Calculated properties

Crystal	Symmetry	System	Theory	Remark	Result	lab value
Bi5S7	C2/m	neutral S vacancy (site 2 of 4), 36-atom cell, S-rich	r²SCAN	-	formation energy 0.47 eV	-
Ca2Au3InAl4	P-4m2	neutral N interstitial, 30-atom cell	r²SCAN	-	largest shift of a host atom 0.422 Å	-
hexagonal Zr₂Fe₃Ni	P6₃/mmc, hexagonal	neutral Zr vacancy (V_Zr), 36-atom cell	GGA-PBEsol	doubtful	density of states within about 0.4 eV of the Fermi level 1.049 states/eV per atom; spin polarisation near the Fermi level 0.85 %; net spin moment of the cell 0.673 μB; largest spin moment on one atom 1.675 μB	-
tetragonal Cd₄MnS₄Se (1 0 0) surface	I4̄, tetragonal	9.2 Å film	r²SCAN	-	magnetic moment 0.50 μB per atom	-
cubic KTaO₃	Pm3̄m, cubic	substitutional Ag impurity at the Ta site (Ag_Ta), 1 in 8	r²SCAN+D3(BJ)-ATM	doubtful	net spin moment of the cell 0.000 μB; largest spin moment on one atom 0.000 μB	-
rhombohedral RuCo₃Ni₃ (112̄0) surface	R3m, rhombohedral	5.0 Å film	GGA-PBEsol	-	mean distance to the nearest neighbour 2.357 Å; distance between the film's outermost nuclei 3.713 Å; shortest distance between two atoms 2.331 Å	-
monoclinic Ga₂Te₃Se₂	C2/m, monoclinic	-	r²SCAN+D3(BJ)	-	density 5.532 g/cm³; mean distance to the nearest neighbour 2.518 Å; lattice constant a 13.03 Å; lattice constant b 4.077 Å; lattice constant c 9.486 Å; β of the conventional cell 125.9 °	-
hexagonal Ti₄CrAlN₂ (112̄0) surface	P6̄m2, hexagonal	4.4 Å film	r²SCAN	-	mean distance to the nearest neighbour 2.103 Å; distance between the film's outermost nuclei 2.886 Å; shortest distance between two atoms 1.928 Å	-
Sc6ZrSe8	I4/mmm	neutral Se vacancy (5-fold site), 30-atom cell	HSE	-	density of states within about 0.4 eV of the Fermi level 0.385 states/eV per atom	-
monoclinic As₂Se₃	-	substitutional Bi impurity at the Se site (Bi_Se) (site 2 of 3), 1 in 24	HSE06+D3(BJ)	doubtful: it includes the strain energy of another functional's geometry	substitution energy 1.24 eV	-
orthorhombic Zn₂GaNO₂ (1 0 0) surface	Cmc2₁, orthorhombic	14.4 Å film	HISS	doubtful: it includes the strain energy of another functional's geometry	surface energy 0.88 J/m²	-
rhombohedral KIO₃	R3, rhombohedral	substitutional Cl impurity at the O site (Cl_O) (site 2 of 4), 1 in 24	HSE	-	calculated gap between filled and empty levels 0.000 eV	-
La2Sb	Pnma	(001) surface, 21.0 Å film	r²SCAN	-	work function 2.67 eV	-
tetragonal Cs₂KInBr₄	I4/mmm, tetragonal	-	GGA-PBEsol	-	volume 41.2 Å³ per atom	-
hexagonal Mg₄IrPtAl₂	P6̄m2, hexagonal	-	PET-OMat-S (machine-learned potential)	-	formation energy -0.62 eV per atom	-
trigonal PdAuNiSn₂	P3m1, trigonal	-	GGA-PBEsol	without LO-TO splitting	highest zone-center phonon 213 cm⁻¹	-
trigonal ordered In₀.₂₅Ga₀.₅Al₀.₂₅Se	P3m1, trigonal	neutral Al on the Se site (Al_Se) (site 3 of 8), 48-atom cell, from the pure elements	PBEsol+D3	doubtful: it includes the strain energy of another functional's geometry	formation energy 3.46 eV	-
Hf2Mo3Si	P63/mmc	neutral Si-on-Hf antisite, 36-atom cell, from the pure elements	r²SCAN+D3(BJ)	-	formation energy 1.61 eV	-
Sc3PtGa5	P-62m	(10-10) surface, 11.4 Å film	r²SCAN	-	surface energy 1.59 J/m²	-
tetragonal Sr₂Au₄Al₃Ge	P4̄m2, tetragonal	neutral Al vacancy (V_Al) (4-fold site), 40-atom cell	r²SCAN+SOC	-	density of states within about 0.4 eV of the Fermi level 0.388 states/eV per atom	-
monoclinic Na₃BiO₄	P2/c, monoclinic	-	r²SCAN	-	calculated smallest direct gap 1.643 eV	band gap 2.61 eV (monoclinic, powder)
In5P2AsSb2	Cm	neutral H interstitial, 30-atom cell, from the pure elements	HSE	-	formation energy 1.55 eV	-
trigonal MnCr₂O₈	P3̄, trigonal	-	rVV10	-	electron effective mass 1.57 electron masses	-
hexagonal NbMoCo₄	P6̄m2, hexagonal	substitutional Ir impurity at the Co site (Ir_Co) (site 2 of 3), 1 in 24	r²SCAN	-	lattice constant a 4.772 Å; lattice constant c 7.753 Å; mean distance from the doped site to its 6 nearest neighbours 2.467 Å; change in volume per atom 5.919 %	-